Calculations on Ca4Au4AlCd [Pmmm] with r2SCAN meta-GGA yield an E_f of -0.7 eV atom⁻¹.

Calculations on ZrAu3 [Pmmn] (-1.5% isotropic strain within the (010) plane) with EAM (force field) (remark: doubtful: it relaxed to a cell whose proportions differ from the given one's by over 8%) yield a volume of 19 A^3/atom.

Calculations on MgCu2SiTe3S [Pc] with DFT (PBEsol) yield a strong optical absorption onset E_onset at 10 μm⁻¹ of 1.942 eV, a reflectivity at 589 nm of 35.63 %, a refractive index n (λ = 589 nm) of 3.823, an extinction coefficient κ (λ = 589 nm) of 0.705, a refractive index n (λ = 193 nm) of 1.656 and an extinction coefficient κ (λ = 193 nm) of 2.162.

With r2SCAN meta-GGA, we obtain for SnGeSe2 [P4/mmm] a mass density of 5.841 g/cm³, a mean nearest-neighbour distance of 2.916 Å, an a of 4.126 Å, a lattice constant c of 5.832 Å and an average distance from the Se site to its 6 nearest neighbors of 2.917 Å.

With rev-vdW-DF2, we obtain for Pb5Se2I6 [C2/m] (on the lattice of Pb5S2I6) an electron band mass of 0.44 m_e.

With HSE06 hybrid DFT, we obtain for K2InScI6 [R3] a theoretical smallest direct gap of 2.996 eV and a reciprocal of the direction-averaged inverse hole effective mass of 1.281 m_e.

Calculations on TePCl [P3m1] with DFT-LDA yield a reciprocal of the direction-averaged inverse hole effective mass of 0.829 m_e, a modulus of rigidity (Hill average) of 24.85 GPa, a modulus of elasticity (Hill average) of 61.88 GPa, an elastic stiffness constant C11 of 104.1 GPa and an elastic stiffness constant C12 of 25.00 GPa.

With r2SCAN+rVV10, we obtain for GeSe2 [P63/mmc] a volume of 22 A^3/atom.

Calculations on Ca3ScNSb2 [Immm] (-0.5% uniaxial strain parallel to [010]) with HSE06 hybrid DFT yield a maximum first-shell bond length around calcium of 2.578 Å and a mean lateral strain ε_lat of 0.084 %.

With DFT-LDA, we obtain for PbSn2ZnS4 [Pmm2] an E_f of -0.5 eV atom⁻¹.

With RPA@r2SCAN, we obtain for ScGaAl2N4 [Cm] a total energy with respect to the Pm configuration with 46% unlike-atom pairs of -1.195 meV per atom.

With MACE-MPA-0 (machine-learned potential), we obtain for Fe6PtNi [Fm-3m] an E_f of 0.0 eV atom⁻¹.

Calculations on Ca2ScTaO6 [Fm-3m] (using the Ca2ScBiO6 cell parameters) with DFT (PBEsol) (remark: doubtful: two programs disagree under PBEsol) yield a theoretical band-gap energy of 3.1 eV.

Calculations on Zn2Cd3SSe4 [Imm2] with TASK yield a theoretical band-gap energy of 2.4 eV.

Calculations on LaMnNP [P4/nmm] with DFT (PBEsol) yield an elastic stiffness constant C13 of 111.4 GPa, an elastic stiffness constant C33 of 279.6 GPa, an elastic stiffness constant C44 of 86.23 GPa, a largest on-site spin moment of 1.444 Bohr magnetons, a MCA energy (positive for easy-axis anisotropy) of 0.109 meV per atom and a magneto-crystalline anisotropy energy (MAE) per volume (positive values favour an easy axis) of 1.206 MJ/m³.

Calculations on C8H7NS2 [P21] with rVV10 (remark: doubtful) yield a reciprocal of the direction-averaged inverse hole effective mass of 3.942 m_e.

Calculations on Pt4Ni3Sn [I4/mmm] (nonmagnetic calculation) with DFT-LDA yield a density of states N(E) averaged over approximately E_F ± 0.4 eV of 1.374 states/eV per atom.

With OFR2, we obtain for RhNiZnGa [F-43m] (+1.2% biaxial strain in the (110) plane) a density of states N(E) averaged over approximately E_F ± 0.2 eV of 0.502 states/eV per atom, an average v_F of 4.535 10⁵ m/s, an E_strain of 2.203 meV per atom and an average in-plane stress (tensile positive) of 2.962 GPa.

Calculations on BiSeI [P21/m] ((100)-plane biaxial strain: +1%, cell clamped out of plane) with LAK yield a theoretical smallest direct gap of 1.995 eV. Experimentally, BiSeI (Pnma) has a smallest direct gap of 1.39 eV (film, room-temperature photoluminescence peak).

Calculations on AgHg2AlSe2S2 [P1] with HSE06 hybrid DFT yield a theoretical smallest direct gap of 1.287 eV.

With r2SCAN+D3(BJ), we obtain for Se2Te [C2] a mass density of 5.471 g/cm³, a mean nearest-neighbour distance of 2.483 Å, an a of 7.635 Å, a b-axis lattice constant of 4.260 Å, a lattice constant c of 5.331 Å and a β angle of the conventional unit cell of 91.16 deg.

Calculations on LuTiZr6 [P-6m2] with DFT (PBEsol) yield a density of states N(E) averaged over approximately E_F ± 0.2 eV of 0.788 states/eV per atom.

Calculations on Cs2MnF5 [P4/mmm] (+0.5% isotropic strain within the (001) plane) with DFT-LDA (remark: not the ground state) yield a volume of 20 A^3/atom.

With r2SCAN meta-GGA, we obtain for Ti4CoCu [P4/mmm] (-0.5% isotropic strain within the (110) plane) a volume of 15 A^3/atom.

With r2SCAN meta-GGA, we obtain for Pb7SnS6Se2 [P2/m] (-1.5% biaxial strain in the (100) plane) an E_strain of 4.346 meV per atom and an average in-plane stress (tensile positive) of -1.688 GPa.

Calculations on WCr3P6Sb2 [Cm] with PBEsol+DMFT yield a largest long-lived d-shell local moment in the paramagnetic state of 0.368 Bohr magnetons, a highest instantaneous on-site magnetic moment of the d electrons of 1.940 Bohr magnetons and an effective mass enhancement of 1.293.

Calculations on W4AuGeC2 [P-6m2] with SevenNet-0 (machine-learned potential) yield an elastic stiffness constant C44 of 63.78 GPa, a Poisson's ratio (Voigt–Reuss–Hill average) of 0.376, an aggregate compressional wave velocity V_P of 4.249 km s⁻¹, a transverse acoustic velocity v_T in polycrystalline form of 1.892 km s⁻¹ and a θ_D from elastic constants of 267.2 K.

With r2SCAN meta-GGA, we obtain for Hg4PbTe5 [R-3m] (using the Cd4PbTe5 cell parameters) a mean nearest-neighbour distance of 3.055 Å and an average distance from the Hg site to its 6 nearest neighbors of 3.060 Å.

With SG4, we obtain for Ba3ZnS4 [R-3c] an electron band mass of 0.87 m_e.

With DFT (PBEsol), we obtain for Fe5Co6In [Immm] (+0.8% isotropic strain within the (001) plane) an a of 4.048 Å, a b-axis lattice constant of 5.798 Å, a lattice constant c of 11.98 Å, a mass density of 8.826 g/cm³, a mean nearest-neighbour distance of 2.408 Å and a minimum distance from Fe to its nearest neighbors of 2.374 Å.

With DFT (PBEsol), we obtain for Ca2RuIrO6 [C2/m] (remark: doubtful) a volume of 11 A^3/atom.

With DFT (PBEsol), we obtain for MoIrCo [P21/m] a volume of 13 A^3/atom.